First-principles data

PBE run on tetragonal Tb2BiO2 in I4/mmm, -1.5% biaxial strain in the (100) plane finished: density of states within about 0.2 eV of the Fermi level = 1.734 states/eV per atom, spin polarisation near the Fermi level = -92.53 %, largest spin moment on one atom = 5.762 μB, mean in-plane stress, positive in tension = -1.461 GPa
PBEsol run on cubic NiSi2 in Fm-3m finished: density of states within about 0.2 eV of the Fermi level = 0.298 states/eV per atom, mean Fermi velocity = 6.647 10⁵ m/s
rev-vdW-DF2 run on hexagonal Mn2SeTe in P-6m2, +0.8% biaxial strain in the (0001) plane finished: net magnetic moment = 0.00 μB/atom
MEAM (force field) run on monoclinic Mn2CoNi in P2/m, +2.4% biaxial strain in the (001) plane finished: volume = 11.9 Å³/atom
vdW-DF-cx run on tetragonal Pb2TiSnO6 in P4/mmm (remark: doubtful) finished: hole mass (harmonic mean over directions) = 1.436 m_e
HSE06 run on As4Se3S3, two-dimensional (2D) nanosheet, +1% uniaxial strain along a shortest lattice vector (remark: doubtful) finished: electron affinity = 3.36 eV
PBEsol+D3(BJ) run on cubic diamond (C) finished: static dielectric constant = 5.8; vs measured: static permittivity = 5.5 (diamond)
PBE run on monoclinic Fe3Pt2Ni5 in C2/m finished: lattice constant a = 8.529 Å, lattice constant b = 2.633 Å, lattice constant c = 11.16 Å, density = 11.49 g/cm³, mean distance to the nearest neighbour = 2.528 Å, β of the conventional cell = 101.0 °
PBE run on orthorhombic AgTlTe in Pnma, +0.8% biaxial strain in the (001) plane finished: calculated band gap = 0.64 eV
PBEsol run on tetragonal Fe6GaSn in P4/mmm, at 10 GPa finished: volume = 11.9 Å³/atom
WC run on tetragonal TiCrC2 in P4/mmm (remark: doubtful) finished: density of states within about 0.2 eV of the Fermi level = 0.635 states/eV per atom, mean Fermi velocity = 3.581 10⁵ m/s
r²SCAN run on monoclinic Sc3InAlN5 in Cm, +3.6% biaxial strain in the (100) plane, other dimensions held finished: calculated band gap = 1.28 eV
SevenNet-0 (machine-learned potential) run on tetragonal W3MoO12 in P4/mmm, +1.2% biaxial strain in the (110) plane finished: energy relative to the unstrained cell = 4.946 meV/atom, mean in-plane stress, positive in tension = 4.520 GPa
GFN1-xTB (tight binding) run on orthorhombic HfTi3O8 in C222, -1.5% biaxial strain in the (100) plane finished: calculated smallest direct gap = 1.603 eV
PBE+SOC run on orthorhombic Cu3Sn in Pmmn, at 9 GPa finished: calculated band gap = 0.00 eV; vs measured: Cu3Sn (Cmcm) at ambient pressure: band gap = 0 eV (metallic, no gap)
PBEsol run on SnZnTe2, two-dimensional (2D) nanosheet (remark: doubtful) finished: electron affinity = 4.05 eV
WC run on orthorhombic Ba2PbP2 in Cmc21 finished: calculated smallest direct gap = 0.662 eV
PBEsol run on orthorhombic Mg2Zn3O5 in Imm2 finished: formation energy = -1.93 eV/atom
r2SCAN+SOC run on trigonal PtSiCSn in P3m1 finished: density of states within about 0.2 eV of the Fermi level = 0.351 states/eV per atom
revPBE+D3(BJ) run on monoclinic PbSi2N4 in Cc finished: mean electron effective mass = 0.26 m_e
AM05 run on In3PAsSb in Imm2, +1.5% biaxial strain in the (001) plane finished: energy relative to the unstrained cell = 2.805 meV/atom, mean in-plane stress, positive in tension = 1.001 GPa
r²SCAN run on HfZrS3Se in P3m1 (remark: doubtful: it includes the strain energy of another functional's geometry) finished: formation energy = -1.76 eV/atom
PBE run on tetragonal PbCaFe2O6 in P4/mmm finished: volume = 11.3 Å³/atom
LDA run on monoclinic YScSi2O7 in C2, -1.5% biaxial strain in the (001) plane finished: calculated smallest direct gap = 4.725 eV
LDA run on cubic LaPbAlHfO6 in F-43m finished: formation energy = -3.19 eV/atom
AM05 run on rhombohedral InAlO3 in R3c finished: calculated band gap = 2.50 eV
PET-OMAD-S (machine-learned potential) run on trigonal Cd2ZnSe3 in P3m1, -0.75% biaxial strain in the (11-20) plane finished: energy relative to the unstrained cell = 0.692 meV/atom, mean in-plane stress, positive in tension = -0.572 GPa
MACE-MPA-0 (machine-learned potential) run on monoclinic CoNiAl2 in P2/m finished: volume = 12.3 Å³/atom
r²SCAN run on monoclinic LiNbO3 in C2/m finished: volume = 12.1 Å³/atom; vs measured: LiNbO3 (R3c): volume = 10.61 Å³/atom (293 K, diffraction)
PBE run on monoclinic SnCSi2O8 in C2, +3% biaxial strain in the (010) plane finished: energy relative to the unstrained cell = 4.727 meV/atom, mean in-plane stress, positive in tension = 2.216 GPa
PBEsol run on Li4Fe3CoS8 in R-3m finished: density = 3.799 g/cm³, mean distance to the nearest neighbour = 2.338 Å, lattice constant a = 6.737 Å, lattice constant c = 17.04 Å, mean distance from the S site to its 6 nearest neighbours = 2.417 Å
PBE+D4 run on orthorhombic AlB3N4 in Imm2, at 1.5 GPa (remark: doubtful) finished: mean electron effective mass = 0.88 m_e